First-principles data

Formula & Space group & System & Theory & Remark & Result & measured \\
\hline
RbFeS$_{2}$O$_{8}$ & #147 & - & HSE & not the ground state & calculated maximum gap around the Fermi energy 3.522 eV; calculated ε(lowest unoccupied) − ε(highest occupied) 3.522 eV; largest single-site spin moment (m$_{max}$) 4.297 μ_B & - \\
AgCd$_{2}$GaS$_{2}$Se$_{2}$ & #6 & point defect V$_{Cd}^{0}$ (site 2 of 2), 32-atom cell & HSE & - & calculated maximum gap around the Fermi energy 0.569 eV; calculated ε(lowest unoccupied) − ε(highest occupied) 0.123 eV & - \\
PbAl2ZrO6 & R3 & neutral Zr-on-Al antisite (site 1 of 2), 70-atom cell & DD-r2SCANH & - & calculated maximum gap around the Fermi energy 2.830 eV; calculated ε(lowest unoccupied) − ε(highest occupied) 2.169 eV; total magnetic moment per cell 1 μ_B; largest single-site spin moment (m$_{max}$) 0.270 μ_B & - \\
CuGaSiSe$_{4}$ & #82 & point defect Zn$_{Ga}$, 1 in 5 & GGA-PBEsol & - & calculated maximum gap around the Fermi energy 1.467 eV; calculated ε(lowest unoccupied) − ε(highest occupied) 0.000 eV & - \\
NiVO$_{4}$ & #74 & - & HISS & - & calculated maximum gap around the Fermi energy 2.883 eV; calculated ε(lowest unoccupied) − ε(highest occupied) 2.883 eV; largest single-site spin moment (m$_{max}$) 0.932 μ_B & - \\
Ag2HgSnS4 & Pmn21 & In substituting for Sn, 1 in 4 & r²SCAN & - & calculated maximum gap around the Fermi energy 0.416 eV; calculated ε(lowest unoccupied) − ε(highest occupied) 0.000 eV & undoped Ag2HgSnS4 (wurtzite-stannite, Pmn21): band gap 1.32 eV \\
Pb6S4SeTe & Cm & neutral Pb vacancy (next to 1 S, 2 Se and 2 Te), 36-atom cell & DSH & - & calculated maximum gap around the Fermi energy 1.265 eV; calculated ε(lowest unoccupied) − ε(highest occupied) 1.265 eV & - \\
Cu2GeS3 & Cmc21 & Si substituting for Ge, 1 in 6 & LDA & - & calculated maximum gap around the Fermi energy 0.392 eV; calculated ε(lowest unoccupied) − ε(highest occupied) 0.392 eV & undoped Cu2GeS3 (Cc): band gap 1.59 eV (exciton photoluminescence) \\
CuCd$_{2}$GaTe$_{4}$ & #121 & point defect V$_{Cd}^{0}$, 32-atom cell & HSE & doubtful: the run may have ended in a false, metastable or unconverged electronic or spin state & calculated maximum gap around the Fermi energy 1.275 eV; calculated ε(lowest unoccupied) − ε(highest occupied) 0.000 eV & - \\
SrYBS$_{4}$ & #11 & point defect V$_{B}^{0}$, 28-atom cell & HSE & doubtful: the moment doesn't fit the electron count, so bands are partly filled on this k-mesh & calculated maximum gap around the Fermi energy 2.385 eV; calculated ε(lowest unoccupied) − ε(highest occupied) 0.000 eV; total magnetic moment per cell 0.750 μ_B; largest single-site spin moment (m$_{max}$) 0.295 μ_B & - \\
CdZn$_{5}$S$_{6}$ & #8 & point defect V$_{Zn}^{0}$ (site 4 of 5), 24-atom cell & SCAN & doubtful: the moment doesn't fit the electron count, so bands are partly filled on this k-mesh & calculated maximum gap around the Fermi energy 2.127 eV; calculated ε(lowest unoccupied) − ε(highest occupied) 0.000 eV & - \\
ZrP$_{2}$O$_{6}$F$_{2}$ & - & point defect V$_{F}^{0}$ in a sheet, 33-atom cell & WC & - & calculated maximum gap around the Fermi energy 1.635 eV; calculated ε(lowest unoccupied) − ε(highest occupied) 1.635 eV & - \\